formula  symmetry  system  method  remark  result  lab value
BaAu2P4  I4/mmm  -  PBEsol  -  calculated band gap 0.00 eV  -
MgHgC4N4S4  I-4  -  PBEsol  -  static dielectric constant 5.2  -
Zr2AuCu  P4/mmm  -  PBEsol  -  formation energy -0.32 eV/atom  -
TaSi2  Fddd  +6.75% [100]/[001] shear strain  r2SCAN  -  mean distance to the nearest neighbour 2.523 Å; shortest distance from Ta to its first shell of neighbours 2.567 Å; longest distance from Ta to its first shell of neighbours 3.359 Å  -
alpha-Ti  P63/mmc  -2.4% biaxial strain in the (10-10) plane  GFN1-xTB (tight binding)  -  volume 17.8 Å³/atom  unstrained Ti (P63/mmc): volume = 17.64 Å³/atom (diffraction)
Mn2AlB2 MAB phase  Cmmm  +3% biaxial strain in the (001) plane, other dimensions held  HSEsol  doubtful: the cell isn't fully relaxed  calculated band gap 0.00 eV  unstrained Mn2AlB2 (Cmmm): band gap = 0 eV (metallic, no gap)
La2ScSnN  P4/mmm  -  PET-OMAD-S (machine-learned potential)  -  formation energy -1.05 eV/atom  -
TaZrCGe  P-6m2  -  r²SCAN+SOC  -  formation energy -0.75 eV/atom  -
LaCu2Au  P4/mmm  at the lattice parameters of LaPd2Au  LDA  -  density of states within about 0.2 eV of the Fermi level 0.620 states/eV per atom; mean Fermi velocity 4.586 10⁵ m/s  -
La6Al2O  Fm-3m  -  r2SCAN  -  density of states within about 0.2 eV of the Fermi level 0.846 states/eV per atom  -
In4Sb3P  Cm  +2% uniaxial strain along [001], other dimensions held  SevenNet-l3i5 (machine-learned potential)  -  lowest optical phonon at the zone centre (negative if imaginary) 33.83 cm⁻¹  -
δ′-NbN  -  +1.6% [0001] uniaxial strain, lateral dimensions fixed  HSE06  -  lowest optical phonon at the zone centre (negative if imaginary) 176.6 cm⁻¹  -
Zn2SnSe2S2  C2  -  PBEsol+U  doubtful: it includes the strain energy of another functional's geometry  energy of mixing from Zn2SnSe4 and Zn2SnS4 in the I-42m structure 3.741 meV/atom  -
Si  C2/m  uniaxial strain ε = +1% along [100]  r2SCAN  -  lowest optical phonon at the zone centre (negative if imaginary) 100.5 cm⁻¹; mean lattice thermal conductivity at 300 K 63.93 W/(m K); mean lattice thermal conductivity at 300 K with a single isotope of each element 66.61 W/(m K)  unstrained Si (Fd-3m): thermal conductivity = 150 W/(m K) (bulk)
V4Pt  C2/m  -  BEEF-vdW  -  volume 13.8 Å³/atom  -
Sr2AuN  R-3m  -  WC  -  formation energy -0.81 eV/atom  -
TeCl3  Cm  -  r²SCAN+rVV10  -  volume 29.2 Å³/atom  -
InB3N4  Cm  (001) biaxial strain, ε = +0.5%  GW (G0W0@r²SCAN)  -  calculated smallest direct gap 1.790 eV  -
SiC  P-6m2  at 1 gigapascals  PBEsol on HSE06 bands+SOC  -  electron mobility at 300 K (mean over directions) 272.7 cm²/(V s); electron mobility at 300 K (in the basal plane) 357.4 cm²/(V s); electron mobility at 300 K (along c) 103.4 cm²/(V s); hole mobility at 300 K (mean over directions) 74.32 cm²/(V s); hole mobility at 300 K (in the basal plane) 91.62 cm²/(V s); hole mobility at 300 K (along c) 39.72 cm²/(V s)  SiC (4H): electron mobility = 1000 cm²/(V s) (n-type, approximate); SiC (4H, P63mc) at ambient pressure: electron mobility = 0.1 m²/(V s) (along c), hole mobility = 120 cm²/(V s) (300 K, maximum), hole mobility = 120 cm²/(V s) (in the basal plane, 298 K), hole mobility = 120 cm²/(V s) (along c, 298 K); SiC (6H, P63mc): electron mobility = 400 cm²/(V s) (in the basal plane, donor doping 1e16 cm-3)
InAl2N3  Cmc21  -  r2SCAN  without LO-TO splitting  highest zone-center phonon 724 cm-1  -
Sr2P2O7  C2/m  -  HSE06  -  volume 14.8 Å³/atom  Sr2P2O7 (Pna21): volume = 14.42 Å³/atom (diffraction)
Y2Ru3Pt  R-3m  -  SevenNet-0 (machine-learned potential)  without LO-TO splitting  highest zone-center phonon 265 cm-1  -
CuAu-ordered CuInTe2  P-4m2  -  PET-MAD-S 1.6 (machine-learned potential)  -  formation energy -0.37 eV/atom  CuInTe2 (I-42d): formation enthalpy = -107.1 kJ/mol
MgCeSn  I4/mmm  (100) biaxial strain, ε = +3%  PET-OMat-S (machine-learned potential)  -  volume 28.8 Å³/atom  -
Li2InAlSeS3  P1  (001) biaxial strain, ε = -1.6%  mBJ  -  calculated band gap 3.79 eV  -
Rh2PdZn3  P4/mmm  (100) biaxial strain, ε = +1%  HSE06  -  density of states within about 0.2 eV of the Fermi level 0.291 states/eV per atom; energy relative to the unstrained cell 1.902 meV/atom; mean in-plane stress, positive in tension 2.190 GPa  -
BaLa2O4  Cmcm  -  HSE12s  -  calculated smallest direct gap 4.249 eV  -
Sc2TeS  P63/mmc  -2.4% biaxial strain in the (0001) plane  LDA  -  density of states within about 0.2 eV of the Fermi level 0.269 states/eV per atom; energy relative to the unstrained cell 11.98 meV/atom; mean in-plane stress, positive in tension -3.948 GPa  -
Pd4AuIn  P-1  -  r2SCAN  -  lattice constant a 3.942 Å; lattice constant b 4.872 Å; lattice constant c 5.769 Å; density 12.73 g/cm³; mean distance to the nearest neighbour 2.809 Å; mean distance from In to its 12 nearest neighbours 2.830 Å  -
Ge5Si3  Cm  (010) biaxial strain, ε = +2%  LDA  -  calculated smallest direct gap 0.433 eV  -
Mg3PdAl3Ge2  P-62m  -  PBEsol  -  resistivity at 300 K 13.1 μΩ cm  -
NaBaAs  P-6m2  -  r2SCAN  doubtful: it includes the strain energy of another functional's geometry  formation energy -0.91 eV/atom  -